rhombohedral barium strontium fluoride (BaSrF2) (#166), +3% biaxial strain in the (0001) plane, other dimensions held
functional: DFT-r2SCAN
remark: without LO-TO splitting
highest optical phonon frequency at Γ: 271 cm^-1

tetragonal Rb2MgGeO4 (#82)
functional: DFT (LDA)
volume: 15.7 Å^3/atom

monoclinic CsNa2SbSe3S (#8)
functional: PET-OMat-S (machine-learned potential)
polycrystalline shear modulus in the Voigt-Reuss-Hill approximation: 7.62 GPa
Young's modulus E in the Hill approximation: 19.77 GPa
maximum zone-centre vibrational frequency of the computational cell: 347.5 cm^-1
energy relative to the composition-weighted average of CsNa2SbSe4 and CsNa2SbS4 in their I-42m forms: 1.172 meV atom⁻¹
VRH Poisson's ratio: 0.297
aggregate compressional wave velocity VP: 2.760 km s⁻¹

tetragonal scandium aluminum nitride (ScAl2N3) (#119), -2.25% uniaxial strain along [100]
functional: TPSS
computed lowest direct band-gap energy E_dir: 2.296 eV

tetragonal Cu-Pd-Pt compound Cu8PdPt (#83)
functional: DFT-r2SCAN
formation enthalpy: -0.09 eV/atom

monoclinic InGeS3 (#12), -1% biaxial strain in the (001) plane
functional: r²SCAN+D3(BJ)
volume: 22.5 Å^3/atom

rhombohedral InAl4P2As3 (#160)
functional: DFT-r2SCAN
remark: doubtful
lattice contribution to the c-axis thermal conductivity at 300 K: 10.43 W/mK

monoclinic scandium gallium nitride (ScGaN2) (#8), +1% uniaxial strain along [010]
functional: DFT-HSE06
computed Eg: 2.94 eV

B2Ga2Al3As7 (R3m)
functional: r²SCAN+D3(BJ)
formation enthalpy: -0.23 eV/atom

orthorhombic calcium niobium oxide (Ca2Nb2O7) (#36), on the lattice of Sr2Nb2O7
functional: DFT-HSE06
lowest optical-branch frequency at the BZ center (negative for an imaginary mode): -39.45 cm^-1

hexagonal La-Ir-Cu compound LaIr3Cu2 (#191)
functional: SG4
density of states within about 0.2 eV of the Fermi energy: 0.807 states/eV per atom

tetragonal Bi2O2Se (#139), +0.5% uniaxial strain along [100]
functional: DFT-PBEsol
volume: 18.3 Å^3/atom
expt.: unstrained Bi2O2Se (I4/mmm): volume = 18.49 Å³/atom (diffraction)

CdZn3S4 (Amm2)
functional: r²SCAN-L
volume: 21.1 Å^3/atom

rhombohedral cesium potassium beryllium arsenide (Cs2K2BeAs2) (#166)
functional: DFT-HSE06
computed lowest direct band-gap energy E_dir: 1.509 eV

cubic Sr-In compound SrIn5 (#216)
functional: DFT-PBEsol
remark: doubtful
electron-phonon resistivity at 300 K: 50.7 micro-ohm cm

tetragonal copper aluminum selenide (CuAlSe2) (#84)
functional: DD-PBE0+SOC
computed Eg: 4.00 eV
expt.: CuAlSe2 (chalcopyrite, I-42d): band gap = 2.65 eV (110 K, direct)